DFT results

Crystal & Symmetry & Case & Functional & Result & measured \\
\hline
AgMg₂Sc₂ & I4/mmm, No. 139 & - & r2SCAN meta-GGA & ρ(300 K) for 8 nm × 8 nm wire (r2SCAN, SOC-corrected where applicable) 36.3 μΩ·cm; electron Drude lifetime τ_D at T = 300 K from r2SCAN, with spin–orbit correction if any 9.4 fs; electrical resistivity due to phonon scattering at 77 K in the Ziman approximation, using r2SCAN with any correction for spin-orbit interaction 6.31 μΩ·cm; ω_p (r2SCAN + SOC correction, if any) 4.09 eV; temperature coefficient of resistivity (TCR) due to electron-phonon scattering at 300 K 0.349 % per K; resistivity along the most resistive direction divided by that along the least resistive (r²SCAN, any spin-orbit correction included) 1.58 & - \\
Lu₂O₅Zr & Cmcm, No. 63 & temperature: 300, grain: 20, mass of: Lu, mass: 27.0 & Boltzmann equation in r²SCAN, with Lu's mass set to 27 & directionally averaged κ_L at 300 K from the r2SCAN phonon BTE with one element's mass altered 13.32 W m⁻¹ K⁻¹; largest principal value of the r2SCAN BTE lattice thermal conductivity tensor at 300 K with the mass of one element artificially altered 15.50 W m⁻¹ K⁻¹; lattice thermal conductivity along the least conductive direction at 300 K (BTE, r2SCAN, one element's atomic mass modified) 9.68 W m⁻¹ K⁻¹; κ_L,max/κ_L,min at 300 K (r²SCAN, BTE, mass of one element modified) 1.60; isotopically pure average lattice thermal conductivity at 300 K (r2SCAN, BTE, one element's mass changed) 13.42 W m⁻¹ K⁻¹; mean relative phonon linewidth at 300 K (BTE, r2SCAN, one element's mass changed) 1.43 % & - \\
FeO₄W & P1̄, No. 2 & - & r²SCAN+U & bulk modulus B 150 GPa & FeO4W (P2/c): bulk modulus = 136 GPa (powder, high-pressure XRD to 20 GPa) \\
Ge₂Si₂Sm₃ & Immm, No. 71 & - & r2SCAN meta-GGA & resistivity–MFP product 28.8 10⁻¹⁶ Ω m²; ρλ figure of merit along the optimum axis 17.4 10⁻¹⁶ Ω m²; product of bulk resistivity and mean free path along the least favourable axis 49.4 10⁻¹⁶ Ω m²; net transport spin polarization along the majority-spin direction 0.00 % & - \\
perovskite CaZrS3 & Pnma & - & r²SCAN+rVV10 & volume per atom 22.0 Å³ per atom & - \\
alpha-Cu₃O₈V₂ & - & - & r²SCAN+U with the gap of HSE06, with independent particles & extinction coefficient k of the film at 193 nm 0.92; film n at 193 nm 2.42 & - \\
AgCu2AsTe4 & I-4 & - & HSE06 hybrid DFT & calculated band gap 0.00 eV & - \\
α-H₂LiN & I4̄, No. 82 & - & BSE on r²SCAN & linear dichroism in N K-edge XAS 1.86 Mb; BSE core-exciton binding energy of the first N K-edge peak 2.3 eV & - \\
PbPr₂Se₄ & I4̄2d, No. 122 & - & r²SCAN, of the electrons alone, at long wavelengths & birefringence 0.069; RI 3.196 & - \\
C40 NbSi₂ & P6₂22, No. 180 & - & r2SCAN meta-GGA & Fermi velocity (RMS average) 4.46 10⁵ m/s; ω_p,a 3.11 eV; unscreened plasma frequency along b 3.11 eV; plasma frequency ω_p along c 4.02 eV & - \\
ScZr & P6̄m2, No. 187 & - & r2SCAN meta-GGA & formation enthalpy 0.03 eV/atom & - \\
Ba₃Fe₃NbO₁₄Si₂ & P321, No. 150 & - & r²SCAN+U & calculated band gap 2.92 eV & - \\
P & Pm3̄m, No. 221 & - & r²SCAN+rVV10, with independent particles & extinction coefficient k of the film at 248 nm 2.81; film n at 248 nm 0.77 & - \\
SbSc₅Zn₂ & I4/mcm, No. 140 & - & r2SCAN meta-GGA & formation enthalpy -0.54 eV/atom & - \\
BCuSSe & I2₁2₁2₁, No. 24 & - & r2SCAN meta-GGA & magnetization M 0.00 μB per atom & - \\
Cu₂MnSe₈Ti₃ & R3̄m, No. 166 & - & r2SCAN meta-GGA & formation enthalpy -1.01 eV/atom & - \\